First-principles data

We ran rev-vdW-DF2 on MoCrS₂Se₂ (space group P3m1) (-1.2% biaxial strain in the (0001) plane) (remark: doubtful: the gap is so narrow that the bands may be inverted) and found that its directionally averaged hole effective mass (harmonic mean) is 2.006 m₀.
Experimentally, S (Fddd) at ambient pressure has a volume of 25.32 Å³/atom (diffraction). We ran DFT-LDA on S (space group P3₂21) (at 1 GPa) and found that its atomic volume is 19.7 Å3/atom.
When CdBeSeTe (space group P3m1) is calculated with GGA-PBE (remark: without LO-TO splitting), the ω_max(Γ) is 487 cm⁻¹.
When Nb₂CSi (space group R3̄m) is calculated with r²SCAN, the ρ is 6.610 g/cm^3, the average distance from each atom to its closest neighbor is 2.327 Å, the unit-cell edge length a is 3.206 Å, the cell parameter along the c axis is 19.13 Å and the average Nb-site bond length (3 nearest neighbors) is 2.191 Å.
We ran PBE+D3(BJ) on NbMoS₃Se (space group P3m1) and found that its ρ is 5.435 g/cm^3, its average distance from each atom to its closest neighbor is 2.453 Å, its unit-cell edge length a is 3.251 Å, its cell parameter along the c axis is 12.15 Å and its average Nb-site bond length (6 nearest neighbors) is 2.507 Å.
We ran r²SCAN on Rb₂TaNbO₆ (space group Pm) and found that its CBM effective mass is 0.58 m₀.
When monoclinic SrC₂ is calculated with GGA-PBE, the CBM effective mass is 0.53 m₀.
We ran GGA-PBEsol on HfSnS4 (space group P-4m2) (at 3 GPa) and found that its unit-cell edge length a is 4.287 Å, its cell parameter along the c axis is 6.559 Å, its ρ is 5.860 g/cm^3, its average distance from each atom to its closest neighbor is 2.482 Å, its shortest bond length from Hf to its first coordination sphere is 2.445 Å and its d_max from Hf to its first coordination shell is 2.445 Å.
When Rb₂Ca₂AsSb (space group P4mm) (+1% biaxial strain in the (001) plane) is calculated with GGA-PBEsol, the theoretical E_gap is 1.42 eV.
In the lab, unstrained Ag (Fm-3m) shows a volume of 16.87 Å³/atom (diffraction). We ran revPBE+D3(BJ) on face-centered cubic Ag (-1% uniaxial strain along [001]) and found that its atomic volume is 16.6 Å3/atom.
When trigonal Se (space group P3221) (+1.6% biaxial strain in the (0001) plane) is calculated with PET-MAD-S 1.6+D3(BJ) (machine-learned potential) (remark: doubtful: it relaxed to a cell whose proportions differ from the given one's by over 8%), the lowest zone-centre optic mode frequency (negative when imaginary) is 89.22 cm⁻¹.
We ran PBE+D3(BJ) on TaSn2S4Se2 (space group P3m1) (on the lattice of VSn2S4Se2) and found that its average distance from each atom to its closest neighbor is 2.569 Å and its average Ta-site bond length (6 nearest neighbors) is 2.567 Å.
We ran rev-vdW-DF2 on WMo₃Te₈ (space group Pmm2) (-0.8% biaxial strain in the (010) plane) (remark: doubtful) and found that its directionally averaged hole effective mass (harmonic mean) is 0.659 m₀.
When Ag₄CrSnO₆ (space group P6₃22) is calculated with PBE+U, the atomic volume is 14.3 Å3/atom.
When TiNbO4 (space group I-4m2) (-0.8% uniaxial strain along [110]) is calculated with WC, the magnetic moment is 0.08 Bohr magnetons per atom.
When ScVAs₂I₂ (space group Cm) is calculated with vdW-DF-cx, the atomic volume is 28.3 Å3/atom.
We ran GLLB-SC on Mo2S3Te (space group P3m1) (+0.5% uniaxial strain along [11-20]) and found that its theoretical E_gap is 0.23 eV.
We ran MACE-MPA-0 (machine-learned potential) on In₂GaN₂As (space group Imm2) and found that its θD from elastic constants is 295.8 K.
We ran PET-OMat-S (machine-learned potential) on Hg2SSe (space group P3m1) (+2.4% biaxial strain in the (0001) plane) and found that its atomic volume is 29.7 Å3/atom.
When Ge₄SSe₂Te (space group Pm) is calculated with rev-vdW-DF2, the theoretical minimum direct band gap is 0.637 eV.
We ran BLYP on Al2Te3 (space group R3) (+4.5% shear strain between [1-100] and [0001]) and found that its CBM effective mass is 0.16 m₀.
We ran EAM (force field) on Fe₂Co₅Ni (space group P4/mmm) (-1% uniaxial strain along [001]) and found that its atomic volume is 11.2 Å3/atom.
We ran GGA-PBE on SiO2 (space group P6222) (+2% biaxial strain in the (0001) plane, other dimensions held) and found that its ΔE vs. the undeformed cell is 9.151 meV/atom and its avg. in-plane stress (+ = tension) is 5.427 GPa.
When Pt2Ir2SiGe3 (space group Pm) (on the lattice of Pt2Ni2SiGe3) is calculated with r²SCAN, the average DOS within approximately ±0.2 eV of the Fermi level is 0.135 states/eV per atom.